Simulation summary

Formula	Symmetry	Case	observed	Theory	Result
Si5Ge2CSn2	Imm2, #44	at 1.5 GPa	-	DFT (r2SCAN)	total density of states (TDOS) at EF 0.123 states/eV per atom
PdCuSn2	Pnnm	on the lattice of AuCuSn2	-	DFT-PBE	average nearest-neighbor distance 2.735 Å; mean Pd-site bond distance (CN = 8) 2.792 Å
ordered Hg0.5Zn0.5S0.5Te0.5	R3m, #160	at 8 GPa	-	PBE0	calculated E_gap 1.39 eV
orthorhombic platinum monosilicide	-	+1% uniaxial strain along [010]	PtSi (Pnma): a = 5.61, b = 3.6, c = 5.95 Å (powder, X-ray diffraction, on the paper's own axes); unstrained PtSi (MnP type, Pnma): density = 12.394 g/cm³ (X-ray density)	DFT-PBEsol	cell length a 5.569 Å; b 3.644 Å; unit-cell parameter c 5.890 Å; density 12.40 g/cc; average nearest-neighbor distance 2.420 Å; shortest Pt–neighbor distance in the first coordination shell 2.420 Å